First-principles data

LiOH (Imm2) by r2SCAN+rVV10 -> calculated density 1.88 g cm⁻³, formation energy ΔEcp relative to the most competing phases 105 meV atom⁻¹, cohesive energy 3.83 eV/atom; vs lab value: LiOH (P4/nmm): density 1430 kg/m³, cohesive energy 3.8519 eV per atom (single crystal, atomization enthalpy at 298.15 K)
Y₂CoCH₂ (Immm) by DFT (r2SCAN) -> maximum magnetic moment on an individual atom 0.92 μB, μ0M 0.00 T, modulus of the electron spin polarization P(EF) 0.0 %, energy change from FM to the most stable non-FM ordering -37 meV per magnetic atom
In₂W₁₅Ti₃ (P4/mmm), nonmagnetic calculation by DFT (r2SCAN) -> bulk modulus K 221 GPa
Bi₂TeSe₂ (R3m) by r2SCAN+rVV10 -> volume per atom 31.0 Å³ per atom; vs lab value: Bi2TeSe2 (R-3m): volume 29.43 Å³/atom (diffraction)
SnLa₃NaS₃ (Pm3̄m) by r2SCAN+rVV10 -> net magnetization 0.00 μ_B/atom
Fe2VO5 (P4122) by r2SCAN+U -> maximum magnetic moment on an individual atom 3.96 μB, μ0M 0.00 T, energy change from FM to the most stable non-FM ordering -70 meV per magnetic atom
UKRb₂F₆ (P2₁/c) by DFT (r2SCAN) -> calculated density 4.43 g cm⁻³, cohesive energy 4.64 eV/atom
CrSrNaH₆ (F4̄3m) by DFT (r2SCAN) -> maximum magnetic moment on an individual atom 2.05 μB, μ0M 0.00 T, energy change from FM to the most stable non-FM ordering -4 meV per magnetic atom
InPd (Pm3̄m) by r2SCAN, from the elastic constants -> longitudinal elastic wave velocity of the polycrystalline aggregate 4.14 km/s, S-wave velocity VS of the polycrystalline aggregate 1.82 km/s, ΘD (elastic) 232 K
Co₁₅Mg₂Lu₂ (P3̄m1) by DFT (r2SCAN) -> maximum magnetic moment on an individual atom 2.03 μB, μ0M 1.13 T, modulus of the electron spin polarization P(EF) 61 %, energy change from FM to the most stable non-FM ordering 45 meV per magnetic atom
PuF₄ (Ccc2), metal: Na by DFT (r2SCAN) -> lower limit of the electrochemical stability window vs. Na 3.71 V, specific capacity for the first step of reduction by sodium 28 mAh/g
Ga₈Fe₄Lu (I4/mmm) by DFT (r2SCAN) (remark: the magnetic order is undecided) -> maximum magnetic moment on an individual atom 2.32 μB, μ0M 0.53 T, modulus of the electron spin polarization P(EF) 38 %, energy change from FM to the most stable non-FM ordering 1.9 meV per magnetic atom
MoSi₂O₉As (P2₁/c) by r2SCAN+U -> maximum magnetic moment on an individual atom 0.42 μB, μ0M 0.00 T, energy change from FM to the most stable non-FM ordering -1 meV per magnetic atom
TcCsBr₃ (P6₃/mmc) by r2SCAN+rVV10 -> volume per atom 29.0 Å³ per atom
2H-WTe2 (P63/mmc) by DFT (PBE) -> net magnetization 0.00 μ_B/atom
AuPd₂EuSb (P4/nmm) by DFT (r2SCAN) -> maximum magnetic moment on an individual atom 6.82 μB, μ0M 0.75 T, modulus of the electron spin polarization P(EF) 46 %, energy change from FM to the most stable non-FM ordering 3 meV per magnetic atom